Computed values

crystal & space group & case & functional & remark & result & measured \\
\hline
CaYRu$_2$Si$_2$ & #99 & - & r²SCAN+SOC & - & average volume per atom 20 Å3/atom & - \\
TiV$_3$CN$_3$ & #221 & - & PBEsol+DMFT & - & largest long-lived d-shell local moment in the paramagnetic state 0.408 μ_B; largest instantaneous d-electron local moment 1.788 μ_B; quasiparticle mass enhancement 1.526 & - \\
Sn$_3$S & #167 & - & PBEsol & without LO-TO splitting & highest phonon wavenumber at q = 0 (without LO–TO splitting) 165 cm-1 & - \\
CrMo$_2$Co$_6$Zn$_3$ & #65 & - & BLYP & doubtful: it includes the strain energy of another functional's geometry & ΔE$_f$ 0.1 eV atom⁻¹ & - \\
MgZnGe2As4 & I-4 & - & PBEsol+D3(BJ) & - & polycrystalline longitudinal elastic wave velocity v$_l$ 4.794 km/s; transverse elastic wave velocity in the polycrystal 2.525 km/s; θ$_D$ from the mean sound velocity 294.7 K & - \\
Ti$_4$Ta$_4$SiGe$_3$ & #38 & constrained to the Zr$_4$Ta$_4$SiGe$_3$ lattice & MACE-MPA-0 (machine-learned potential) & without LO-TO splitting & highest phonon wavenumber at q = 0 (without LO–TO splitting) 284 cm-1 & - \\
Zr$_6$PtPd & #200 & - & TM & - & ΔE$_f$ -0.4 eV atom⁻¹ & - \\
Y2Pd4SnSi3 & Amm2 & - & HSE06 & - & calculated band gap 0.0 eV & - \\
ordered CdSe$_{0.6}$Te$_{0.4}$ & #44 & -0.8% equibiaxial strain in (010) & PBEsol & - & lowest zone-centre optic mode frequency (negative when imaginary) 29.79 cm-1 & - \\
Al$_3$PSb$_2$ & #25 & - & PET-OMat-S (machine-learned potential) & - & ΔE$_f$ -0.3 eV atom⁻¹ & - \\
Ga$_4$Al$_3$PAs$_6$ & #160 & [0001] axis strained uniaxially by -1.5% & HSE06 & - & average volume per atom 22 Å3/atom & - \\
BaSr$_3$Mg$_2$As$_4$ & #8 & - & r2SCAN & - & harmonic mean of the directional hole effective masses 0.483 mₑ & - \\
NbSi2C3 & Imm2 & - & BEEF-vdW & - & calculated band gap 0.0 eV & - \\
WNi$_3$Ga$_2$ & #123 & - & PBEsol & - & K$_0$ 209 GPa & - \\
K2TeO4 & I4/mmm & - & r2SCAN & - & calculated band gap 1.9 eV & - \\
Sr$_4$As$_2$O & #107 & - & HSE06 & - & calculated band gap 1.8 eV & - \\
Ag4 Pb1 S6 Si1 & Cm & - & MN15 & - & calculated band gap 2.3 eV & - \\
Au$_3$AgZn$_2$ & #123 & - & r²SCAN+rVV10 & - & average volume per atom 16 Å3/atom & - \\
Al2Ge & P-3m1 & - & HSE06+D3(BJ) & - & calculated band gap 0.0 eV & - \\
PtNi$_4$ & #87 & [110] axis strained uniaxially by -1.5% & r2SCAN & - & average volume per atom 12 Å3/atom & - \\
In$_3$Al$_2$Sb$_3$As$_2$ & #160 & under 1.5 GPa & r2SCAN & - & lowest zone-centre optic mode frequency (negative when imaginary) 27.52 cm-1 & - \\
Li$_4$Sr$_3$SnPbN$_6$ & #8 & - & PBEsol & doubtful & relative permittivity ε$_r$ (electronic contribution, averaged over directions) 6.695; directionally averaged long-wavelength refractive index 2.587 & - \\
K$_2$SrSnS$_4$ & #121 & - & LDA+SOC & doubtful: it includes the strain energy of another functional's geometry & ΔE$_f$ -1.3 eV atom⁻¹ & - \\
TiMoSi2 & Pmn21 & - & LDA & doubtful: it includes the strain energy of another functional's geometry & ΔE$_f$ -0.6 eV atom⁻¹ & - \\
Ti$_2$V & #164 & - & PET-OMAD-S (machine-learned potential) & - & average volume per atom 15 Å3/atom & - \\
Mg$_4$ZnS$_2$Te$_3$ & #44 & - & r²SCAN+D4 & - & relative permittivity ε$_r$ (electronic contribution, averaged over directions) 5.021; directionally averaged long-wavelength refractive index 2.241 & - \\
wolframite-type MgWO$_4$ & - & - & HSE06+BSE & - & binding energy E$_{bind}$ of the lowest momentum-direct exciton 1.067 eV; energy of the lowest optically active exciton 4.034 eV; n(589 nm) with excitonic effects 2.194 & refractive index = 2.167 (at 1064 nm, greatest principal value, prisms) \\
Cs2Bi2O5 & P1 & - & r2SCAN & - & average volume per atom 23 Å3/atom & - \\
SiC & #44 & -1.6% equibiaxial strain in (100) & r2SCAN & - & calculated band gap 0.9 eV & unstrained SiC (6H, P63mc): band gap = 2.9 eV (300 K, indirect) \\
Ga$_2$AlNP$_2$ & #44 & under 8 GPa & PET-OMat-S (machine-learned potential) & - & orientation-averaged phonon thermal conductivity at 300 K 39.35 W/(m·K); direction-averaged lattice contribution to the thermal conductivity at 300 K with every element isotopically pure 40.44 W/(m·K) & - \\
IrPtGe & #216 & - & HSE06 & - & ΔE$_f$ -0.4 eV atom⁻¹ & - \\
Hf2PtPd & Cmmm & - & vdW-DF-cx & - & near-Fermi-level density of states (DOS, window half-width ≈ 0.2 eV) 0.897 states/eV per atom; average electron speed at the Fermi level 5.258 10⁵ m/s & - \\